Cr<sub>5</sub>Si<sub>3</sub>B (P6<sub>3</sub>/mcm), no spin; DFT (PBE); shear modulus: 132 GPa; Young's modulus: 333 GPa
Na2BaHfSi2O8 (P-3); r2SCAN meta-GGA; electronic permittivity by r2SCAN: 3.10
corundum-type Mg<sub>4</sub>Nb<sub>2</sub>O<sub>9</sub>; r²SCANh; volume: 10.7 Å³ per atom [experiment: volume = 10.79 Å³/atom (diffraction)]
CsSi<sub>2</sub>O<sub>3</sub>N (Imma); r²SCAN+rVV10, under hydrostatic pressure; bulk modulus under hydrostatic pressure: 52 GPa